When C24H10F24N10Rh2 [P-1] (at 0.5 GPa) is calculated with SevenNet-l3i5+D3(BJ) (machine-learned potential), the cell volume per atom is 12 Å3/atom. Measurements on C24H10F24N10Rh2 (P-1) at ambient pressure find a volume of 12.58 Å³/atom (100 K, diffraction). We ran HSE on UPSe [P4/nmm] and found that its N(E) within ~0.2 eV of EF is 0.271 states/eV per atom, its degree of spin polarisation around EF is 31.54 % and its max. atomic spin moment ms is 1.998 μB. When it is measured, the ordered moment is 1.4 μB (ZrSiS type, for U). We ran HSE on α-vanadia [Pmmn] (remark: doubtful: it relaxed to a cell whose proportions differ from the given one's by over 8%) and found that its cell volume per atom is 14 Å3/atom. When it is measured, the volume is 12.65 Å³/atom (diffraction). We ran r²SCAN on VInMgCl6 [P312] and found that its cell volume per atom is 26 Å3/atom. We ran HSE on AlCrLa2O6 [P4/mmm] (remark: not the ground state) and found that its cell volume per atom is 11 Å3/atom. We ran PET-OMat-S (machine-learned potential) on WZr4Ge3 [I4/mcm] and found that its formation energy from the elements is -0.7 eV/atom. We ran r²SCAN+rVV10+SOC on SrAu3Ga [P4/nmm] and found that its N(E) within ~0.2 eV of EF is 0.296 states/eV per atom. When RbKCs2Te6 [Cm] is calculated with MS0, the formation energy from the elements is -0.8 eV/atom. We ran HSE on BiIn6Ag [P4/mmm] and found that its formation energy from the elements is 0.0 eV/atom. We ran HSE on CdGe3Se2Te2 [R3m] and found that its theoretical minimum direct band gap is 1.178 eV. We ran HSE on Cd4OS3 [Pmn21] and found that its cell volume per atom is 23 Å3/atom. When LiPdSr2 [P4/mmm] is calculated with vdW-DF2, the lowest optical phonon frequency at Γ (imaginary shown as negative) is 57.13 1/cm. We ran PET-OMAD-S (machine-learned potential) on SnSiP2 [I-42d] and found that its c11 is 106.4 GPa, its c12 is 66.64 GPa, its c13 is 37.29 GPa, its c33 is 31.63 GPa and its c44 is 17.76 GPa. When IrMnMoGe [F-43m] is calculated with rev-vdW-DF2 (remark: doubtful), the N(E) within ~0.2 eV of EF is 0.348 states/eV per atom, the mean Fermi speed is 3.296 10⁵ m/s, the degree of spin polarisation around EF is 46.64 % and the max. atomic spin moment ms is 2.627 μB. When MoNiF6 [R-3] (+2.4% [0001] uniaxial strain) is calculated with HSE, the average lateral strain is -1.202 %. When Al5PtCoTa [Pmm2] is calculated with SOGGA11, the bulk modulus B0 is 133 GPa.